First-principles data

With DFT (PBE), we obtain for monoclinic CaMgZnN2 (P2/c) (fixed SrMgZnN2 cell) a calculated Eg^dir of 0.835 eV. In the lab, unstrained CaMgZnN2 (alloy, P-3m1) shows a band gap of 2.45 eV (300 K, band-to-band photoluminescence peak).
Calculations on tetragonal ordered PbS0.2Te0.8 (I4/mmm) (1.5 GPa) with SCAN yield a calculated band gap of 0.53 eV.
Calculations on cubic ordered Sn0.75Si0.25C (P-43m) ((001) biaxial strain, ε = +1%) with DFT (PBEsol) yield a hole effective mass (harmonic mean over directions) of 0.500 m_e, an energy relative to the unstrained structure of 2.162 meV atom⁻¹ and a half-trace of the in-plane stress tensor (compression negative) of 2.462 GPa.
With DFT (PBE), we obtain for monoclinic ZrSi5N8 (Pm) a formation enthalpy of -1.03 eV atom⁻¹.
With GW (G₀W₀@PBE), we obtain for NaCl-type potassium iodide a calculated Eg^dir of 6.277 eV. In the lab, it shows a band gap of 6.3 eV (rocksalt, 80 K, direct, Γ15(3/2)-Γ1 interband threshold, optical absorption).
Calculations on CaCdCr2O6 (Pmc21) with PBE+U yield a highest spin magnetic moment among all atomic sites of 2.190 μB.
With r2SCAN meta-GGA, we obtain for hexagonal Fe2Se3O9 (P6_3/m) (ε_[0001] = -1.5%, uniaxial) (remark: not the ground state) a calculated band gap of 1.27 eV.
With BLYP, we obtain for wolframite-type scandium orthotantalate (P2/c) ((001) biaxial strain, ε = -3%) an energy relative to the unstrained structure of 20.89 meV atom⁻¹ and a half-trace of the in-plane stress tensor (compression negative) of -9.456 GPa.